Computed values

At the TASK level, BiTl<sub>2</sub>FeO<sub>6</sub> (space group R3, rhombohedral) (remark: not the ground state) shows a maximum atom-resolved spin moment of 4.230 μB. According to MS0, Sr2VInAl2S8 (space group P-42m) has a maximum atom-resolved spin moment of 1.880 μB. According to HSEsol, Fe<sub>6</sub>Al<sub>2</sub>PN (space group C2/m, monoclinic) has a maximum atom-resolved spin moment of 3.152 μB. When unstrained Ca3NiMnO6 (R-3c) is measured, the ordered moment is 2.2 μB (for Mn, neutron powder diffraction). At the LAK level, Ca<sub>3</sub>NiMnO<sub>6</sub> (space group R-3c, rhombohedral) (ε<sub>biax</sub> = -3.6% in the (11-20) plane, all other strains zero) (remark: not the ground state) shows a maximum atom-resolved spin moment of 2.707 μB. At the HSE06 level, MnZnCr<sub>3</sub>AlSe<sub>8</sub> (space group R3m, rhombohedral) shows a maximum atom-resolved spin moment of 4.435 μB. According to HSE06+D3(BJ), NdOI (space group P4/nmm, tetragonal) (fixed NdOAt cell) has a maximum atom-resolved spin moment of 2.835 μB. According to r2SCAN, CsErO2 (space group R-3m) has a maximum atom-resolved spin moment of 2.858 μB. According to r²SCAN+rVV10, CuMoO4 (space group C2/c) has a maximum atom-resolved spin moment of 0.655 μB. According to HISS, MnCo<sub>2</sub>B<sub>4</sub> (space group Immm, orthorhombic) (all spins aligned parallel) has a maximum atom-resolved spin moment of 2.958 μB. At the PBE0-1/3 level, NiB<sub>2</sub>O<sub>4</sub> (space group C2/c, monoclinic) (AFM ↑↑↓↓) shows a maximum atom-resolved spin moment of 1.769 μB and an energy relative to the FM-initialized state of -0.240 meV per Ni atom. According to r2SCAN, Na<sub>2</sub>MnSnSe<sub>4</sub> (space group I-4, tetragonal) (+2.4% [001] uniaxial strain, lateral dimensions fixed) has a maximum atom-resolved spin moment of 4.308 μB. At the PBEsol level, MgMnCoPt (space group P-42m, tetragonal) (remark: doubtful: the result may have an error that comes from the set-up or the analysis) shows a maximum atom-resolved spin moment of 3.117 μB. According to mBJ, Rb2MnF4 (space group Fmmm) has a maximum atom-resolved spin moment of 4.613 μB. At the HISS level, HoKSe2 (space group R-3m) shows a maximum atom-resolved spin moment of 4.005 μB. According to GAM, Mn<sub>3</sub>S<sub>2</sub>Te (space group P6<sub>3</sub>mc, hexagonal) has a maximum atom-resolved spin moment of 4.519 μB. According to WC, CuMn<sub>2</sub>Se<sub>4</sub> (space group Fd-3m, cubic) (AFM ↑↑↓↓) has a maximum atom-resolved spin moment of 2.681 μB and a relative total energy (ferromagnetic start = 0) of 17.34 meV per Mn atom. According to PBEsol+U, Mg<sub>2</sub>MoInO<sub>6</sub> (space group R3, rhombohedral) (-1% (0001) biaxial strain) has a maximum atom-resolved spin moment of 1.053 μB. At the LDA level, a sheet of PuI<sub>3</sub> shows a maximum atom-resolved spin moment of 4.907 μB. At the rVV10 level, C<sub>10</sub>H<sub>14</sub>N<sub>4</sub>NiO<sub>10</sub> (space group P-1, triclinic) (under 2 GPa) shows a maximum atom-resolved spin moment of 1.597 μB. At the PBEsol+SOC level, PuF<sub>3</sub> (space group P6<sub>3</sub>/m, hexagonal) shows a maximum atom-resolved spin moment of 4.631 μB and a largest absolute orbital contribution to an atom's magnetic moment of 3.468 μB. According to HSE06, MgZnV<sub>2</sub>O<sub>6</sub> (space group Amm2, orthorhombic) (all spins aligned parallel) has a maximum atom-resolved spin moment of 1.030 μB. At the N12 level, In<sub>2</sub>MnZnF<sub>6</sub> (space group Fm-3m, cubic) (under uniaxial strain of -2% in the [110] direction) shows a maximum atom-resolved spin moment of 4.513 μB. At the PBEsol level, SrRuFeO<sub>6</sub> (space group P-31c, trigonal) (ε<sub>biax</sub> = -4.5% in the (0001) plane, all other strains zero) (remark: doubtful: two programs disagree under PBEsol) shows a maximum atom-resolved spin moment of 1.677 μB and a strain energy per atom of 59.54 meV per atom. At the r²SCAN+D3(BJ)+SOC level, MgVI<sub>4</sub> (space group P2/m, monoclinic) shows a maximum atom-resolved spin moment of 2.666 μB and a largest absolute orbital contribution to an atom's magnetic moment of 0.014 μB. At the PBEsol+U level, Tl4MnSnF12 (space group R-3m) (at 8 GPa) shows a maximum atom-resolved spin moment of 2.929 μB. At the HSE06 level, NpCuSbO (space group P4/nmm, tetragonal) (+3.6% shear, axes [110] and [001]) shows a maximum atom-resolved spin moment of 3.382 μB. At the r2SCAN level, Sr<sub>2</sub>CoSbO<sub>6</sub> (space group I4/m, tetragonal) (remark: not the ground state) shows a maximum atom-resolved spin moment of 3.060 μB. At the PBEsol level, Pb<sub>2</sub>CuWO<sub>6</sub> (space group C2/m, monoclinic) shows a maximum atom-resolved spin moment of 0.573 μB. In experiments on Mn2FeMoO6 (R3), the ordered moment is 3.8 μB (for Mn, 10 K, powder neutron diffraction). At the HSE06 level, Mn2FeMoO6 (space group R3) (remark: doubtful: the run may have ended in a false, metastable or unconverged electronic or spin state) shows a maximum atom-resolved spin moment of 4.397 μB. According to rVV10, C4H12CuN2O4 (space group P21/c) has a maximum atom-resolved spin moment of 0.583 μB. At the TM level, Zn<sub>4</sub>MnSe<sub>4</sub>Te (space group I-4, tetragonal) shows a maximum atom-resolved spin moment of 4.320 μB. According to optB88-vdW, K<sub>2</sub>BaIrO<sub>4</sub> (space group I-4m2, tetragonal) (ε<sub>biax</sub> = +2% in the (001) plane, all other strains zero) has a maximum atom-resolved spin moment of 1.523 μB.